Q: What does HSE06 hybrid DFT give for Pt$_{8}$PdAl$_{2}$(001) (space group C2/m) (d$_{slab}$ = 5.9 Å) (remark: doubtful: it includes the strain energy of another functional's geometry)?
A: The surface energy σ is 1.85 J/m^2.

Task: estimate the DFT (PBEsol) result for the (11-20) surface of Pt7Ni2 (space group P-31m) (9.4 Å film).
Answer: surface energy σ 2.17 J/m^2

Q: What does r²SCAN+D4 give for AgBi$_{2}$S$_{3}$F(010) (space group P2$_{1}$/m) (d$_{slab}$ = 9.8 Å)?
A: The calculated direct band gap is 1.381 eV.

Task: estimate the HSE06 hybrid DFT result for YbPb (space group P4/mmm) (remark: doubtful: it includes the strain energy of another functional's geometry).
Answer: ΔH$_{f}$ -0.53 eV/atom
In the lab, it shows a formation enthalpy of -130 kJ/mol (300 K, direct synthesis calorimetry).

Q: What does r2SCAN meta-GGA give for Gd substituting for Ru in RuO2 (space group Pa-3) (1 in 8)?
A: The electronic DOS in a window of about ±0.4 eV centered on the Fermi energy is 0.386 states/eV per atom, the spin polarization near the Fermi level is -31.05 %, the net spin magnetic moment per cell is 9.641 μ_B and the largest atomic spin magnetic moment is 6.894 μ_B.

Q: What does r2SCAN meta-GGA give for SrRuFeO$_{6}$ (space group P312)?
A: The lattice parameter along the a axis is 5.011 Å, the cell parameter along the c axis is 5.424 Å, the ρ is 4.794 g/cm^3, the nearest-neighbor distance averaged over all atoms is 1.934 Å and the shortest interatomic contact is 1.851 Å.

Q: What does DFT (PBEsol) give for BaSrPt$_{2}$Te$_{2}$ (space group Imm2)?
A: The ΔH$_{f}$ is -1.10 eV/atom.

Task: estimate the DFT (PBEsol) result for Fe replacing Si (FeSi) in orthorhombic Co$_{2}$Si (with 25% iron).
Answer: electronic DOS in a window of about ±0.4 eV centered on the Fermi energy 0.973 states/eV per atom, spin polarization near the Fermi level -9.16 %, net spin magnetic moment per cell 7.34 μ_B and largest atomic spin magnetic moment 2.406 μ_B

Task: estimate the HSE06 hybrid DFT result for the (010) surface of DyTaO4 (space group P2/c) (10.9 Å film) (remark: not the ground state).
Answer: magnetic moment per atom 0.83 μ_B/atom

Q: What does vdW-DF2 give for the (110) surface of Cu2HfSe2Te (space group C2/m) (11.5 Å film)?
A: The calculated direct band gap is 1.054 eV.

Q: What does PBEsol+DMFT give for MnHfSb$_{2}$ (space group P$\bar{3}$m1)?
A: The largest paramagnetic-state d-shell local moment at long times is 3.114 μ_B and the max. instantaneous d moment is 3.341 μ_B.

Task: estimate the vdW-DF2 result for ScAuSnS$_{2}$Se(010) (space group Cmcm) (d$_{slab}$ = 7.0 Å) (remark: doubtful: it includes the strain energy of another functional's geometry).
Answer: surface energy σ 0.24 J/m^2